Crystal; Space group; Case; Theory; Remark; V/N [Å³/atom]; measured
Ta₃VO₁₀; No. 6; +1.5% biaxial strain in the (001) plane; PET-MAD-S 1.6 (machine-learned potential); -; 13.6; -
ScYN₂; No. 166; -; SCAN; -; 13.0; -
LuBa₂Cu₃O₆; No. 123; -1% biaxial strain in the (110) plane; PET-OMat-S (machine-learned potential); -; 14.8; unstrained LuBa2Cu3O6 (P4/mmm): volume = 14.55 Å³/atom (diffraction)
SiGe; No. 156; -; GFN1-xTB (tight binding); -; 23.1; -
AlMoCo₂; No. 65; -; LDA; -; 11.8; -
In₅N₂As₃; No. 5; -1% biaxial strain in the (001) plane; PET-MAD-S 1.6 (machine-learned potential); -; 22.1; -
SnGeSi; Cm; -; LDA; -; 24.3; -
zirconium disulfide; No. 164; -; LDA; -; 20.9; -
CaMn2As2; P-3m1; -; SevenNet-0 (machine-learned potential); -; 19.3; -
selenium; No. 152; -; r²SCAN+D3(BJ); doubtful: it relaxed to a cell whose proportions differ from the given one's by over 8%; 26.8; volume = 27.26 Å³/atom (diffraction)
Cu₂CdZnO₄; No. 6; -; MACE-MPA-0 (machine-learned potential); -; 13.1; -
RuNi₃CuAl₅; No. 99; -; rev-vdW-DF2; -; 12.6; -
AuGaSeTe; No. 187; -; PBE+D3(BJ); -; 28.0; -
TiNbCo₂Si₂; No. 11; -; GGA-PBEsol; -; 12.9; -
W₂Si₃C₅; No. 160; -1% uniaxial strain along [0001]; GGA-PBEsol; -; 11.2; -
AuBiS2; P3m1; -; GGA-PBE; -; 28.1; -
hafnium titanate; No. 12; -; GGA-PBEsol; -; 12.5; -
4H-SiC; P63mc; +3% biaxial strain in the (0001) plane; GGA-PBE; -; 11.1; unstrained SiC (27-layer polytype, R3m): volume = 10.34 Å³/atom (diffraction)
Sn₇Si₉; No. 160; -; GGA-PBEsol; -; 26.0; -
lutetium pyrosilicate; No. 227; -1% uniaxial strain along [110]; GGA-PBEsol; -; 9.8; unstrained Lu2Si2O7 (C2/m): volume = 12.51 Å³/atom (293 K, diffraction)
NiTi; No. 139; -; PET-OMat-S (machine-learned potential); -; 13.5; NiTi (P21/m): volume = 13.73 Å³/atom (diffraction)
silver tantalate; No. 221; +3% biaxial strain in the (001) plane; PET-OMat-S (machine-learned potential); -; 13.4; unstrained AgTaO3 (R3c): volume = 12.10 Å³/atom (diffraction)
L12 Ni₃Pd; -; -; EAM (force field); -; 12.0; -
Sn₂GeC; No. 115; +2% biaxial strain in the (001) plane; GGA-PBEsol; -; 22.0; -